First-principles data

Within PBE+D3, 2H-AgGaO2 is found to have an atomic volume of 12.4 Å^3/atom. Experimentally, AgGaO2 (Pna21) has a volume of 13.59 Å³/atom (293 K, diffraction).
ZnSiN2 (R3m, rhombohedral) was studied in PET-OMat-S (machine-learned potential), where its atomic volume equals 10.8 Å^3/atom.
intermetallic Ce2Pt2CdPb (Cm, monoclinic) (+4.5% (001) biaxial strain) was studied in MACE-MPA-0 (machine-learned potential), where its atomic volume equals 26.1 Å^3/atom.
Within MACE-MPA-0+D3(BJ) (machine-learned potential), Hf3GeO8 (Cm, monoclinic) is found to have an atomic volume of 13.7 Å^3/atom.
Within r2SCAN, the lithium cadmium tin sulfide Li2CdSnS4 (I-42m, tetragonal) is found to have an atomic volume of 22.7 Å^3/atom. Measurements on Li2CdSnS4 (Pmn21) find a volume of 22.48 Å³/atom (296 K, diffraction).
Within PBE, the lanthanum scandium oxide LaScO3 (P3m1, trigonal) is found to have an atomic volume of 14.2 Å^3/atom. In the lab, LaScO3 (Pnma) shows a volume of 13.31 Å³/atom (diffraction).
Within LDA, L21 Ni2MnSn is found to have an atomic volume of 12.8 Å^3/atom. In experiments on it, the volume is 13.85 Å³/atom (diffraction).
Within r2SCAN, the vanadium lead sulfide VPbS2 (P63/mmc, hexagonal) is found to have an atomic volume of 20.2 Å^3/atom.
CdZnS2 (P3m1) (P3m1 order with 12% unlike pairs) was studied in PBE, where its atomic volume equals 22.9 Å^3/atom.
ferroelectric LiNbO3 (R3c) was studied in RPBE, where its atomic volume equals 11.3 Å^3/atom. Measurements on it find a volume of 10.62 Å³/atom (293 K, diffraction).
Ta2Nb2As4SbP3 (Cm) was studied in PBEsol, where its atomic volume equals 17.5 Å^3/atom.
Within MACE-MPA-0 (machine-learned potential), ZrTi3Si2Ge2 (Pm, monoclinic) is found to have an atomic volume of 16.1 Å^3/atom.